Simulation summary

Within MACE-MPA-0 (machine-learned potential), Al4CdZnO8 in F-43m (remark: without LO-TO splitting) is found to have a highest phonon wavenumber at q = 0 (without LO–TO splitting) of 787 1/cm.
Within r²SCAN, ThSb2 in P4/nmm (-0.75% biaxial strain in the (110) plane) (remark: without LO-TO splitting) is found to have a highest phonon wavenumber at q = 0 (without LO–TO splitting) of 145 1/cm.
NaAgO in F-43m was studied in PBEsol (remark: doubtful; without LO-TO splitting), where its highest phonon wavenumber at q = 0 (without LO–TO splitting) equals 295 1/cm.
Within MACE-MPA-0 (machine-learned potential), Zr2SrBaO6 in Imm2 (remark: without LO-TO splitting) is found to have a highest phonon wavenumber at q = 0 (without LO–TO splitting) of 741 1/cm.
Measurements on InN (F-43m) find a highest zone-centre phonon of 457 cm⁻¹ (film, Raman scattering). Within PET-OMAD-S (machine-learned potential), wurtzite InN in P63mc (+0.75% biaxial strain in the (0001) plane) (remark: without LO-TO splitting) is found to have a highest phonon wavenumber at q = 0 (without LO–TO splitting) of 546 1/cm.
Within PBE, Li6CS in P-6m2 (remark: without LO-TO splitting) is found to have a highest phonon wavenumber at q = 0 (without LO–TO splitting) of 531 1/cm.
ZnHgSeTe in P3m1 was studied in Stillinger-Weber (force field) (remark: without LO-TO splitting), where its highest phonon wavenumber at q = 0 (without LO–TO splitting) equals 306 1/cm.
Within PBE+D3(BJ), SrCaPI in Pmm2 (remark: without LO-TO splitting) is found to have a highest phonon wavenumber at q = 0 (without LO–TO splitting) of 302 1/cm.